Within r²SCAN, CaLaAg2 (No. 225) is found to have a volume of 26.4 Å³/atom.
ScGa2 (No. 191) was studied in MACE-MPA-0 (machine-learned potential), where its volume equals 17.9 Å³/atom. Measurements on ScGa2 (Imma) find a volume of 18.06 Å³/atom (diffraction).
Within r²SCAN, AgInGa4Te4Se4 (No. 111) is found to have a volume of 28.9 Å³/atom.
Sn5GeSi3C (Cm) (-4.5% biaxial strain in the (001) plane) was studied in LDA, where its volume equals 22.3 Å³/atom.
Within HSE06, SnGe4SSe4 (No. 160) is found to have a volume of 23.8 Å³/atom.
ZnGa2SiN4 (No. 25) was studied in PET-OMat-S (machine-learned potential), where its volume equals 11.3 Å³/atom.
Within r²SCAN, Rh2MgIn (P4/mmm) is found to have a volume of 15.6 Å³/atom.
LaYCN2O2 (P3m1) (at 5 GPa) was studied in LDA, where its volume equals 14.1 Å³/atom.
MgLaCu2 (Fm-3m) (+2.4% biaxial strain in the (111) plane) was studied in r²SCAN, where its volume equals 20.7 Å³/atom.
Gd3Rb2TlS6 (No. 12) was studied in HSE06, where its volume equals 27.7 Å³/atom.
ZrTiOSe (No. 187) was studied in LAK, where its volume equals 15.3 Å³/atom.
ScAl2 (P63/mmc) was studied in PBEsol, where its volume equals 17.8 Å³/atom.
InAgSeTe (No. 166) was studied in r²SCAN, where its volume equals 27.0 Å³/atom.
Within PBEsol, NbCo3S4 (No. 215) (remark: not the ground state; doubtful: the run may have ended in a false, metastable or unconverged electronic or spin state) is found to have a volume of 17.9 Å³/atom.
Ta6O (C2/m) was studied in r2SCAN+SOC, where its volume equals 16.3 Å³/atom.
Within r2SCAN+D3(BJ), Zn5S2Se2Te (I-4m2) is found to have a volume of 22.1 Å³/atom.
Within PET-OMat-S (machine-learned potential), NiAg (No. 166) is found to have a volume of 14.3 Å³/atom.
TiS2 (P42/mnm) was studied in HISS, where its volume equals 19.3 Å³/atom. Experiment gives TiS2 (C2/m) a volume of 39.12 Å³/atom (diffraction).
Within r2SCANh, Al4N2PAs (No. 82) is found to have a volume of 15.0 Å³/atom.
Within PBEsol, Pb5S2Se3 (I4/mmm) is found to have a volume of 27.3 Å³/atom.
NbRuRhPt (Pmmm) was studied in HSE06, where its volume equals 14.5 Å³/atom.
Within PBEsol, Cu3Ag (No. 139) is found to have a volume of 12.7 Å³/atom.
Sn4SSeTe2 (R-3m) was studied in B3LYP+SOC, where its volume equals 31.0 Å³/atom.
BaSn3Te4 (Pm-3m) was studied in PET-OMAD-S (machine-learned potential), where its volume equals 34.4 Å³/atom.
Within MS-B86bl, NbW (No. 65) is found to have a volume of 16.6 Å³/atom.
YNb2Ru3 (No. 123) was studied in r2SCAN+SOC, where its volume equals 17.3 Å³/atom.
Within r²SCAN, Ta2Nb2AsN3 (No. 25) is found to have a volume of 12.4 Å³/atom.
Zn3PdCu4 (No. 229) was studied in SOGGA, where its volume equals 12.4 Å³/atom.
Within PBEsol, TlLaF4 (No. 123) is found to have a volume of 18.0 Å³/atom.
YNb2Ni2 (I4/mmm) was studied in r²SCAN, where its volume equals 17.8 Å³/atom.
Within r²SCAN, ScInN2 (No. 31) is found to have a volume of 15.0 Å³/atom.
D022 WNi3 was studied in HSE06, where its volume equals 11.5 Å³/atom.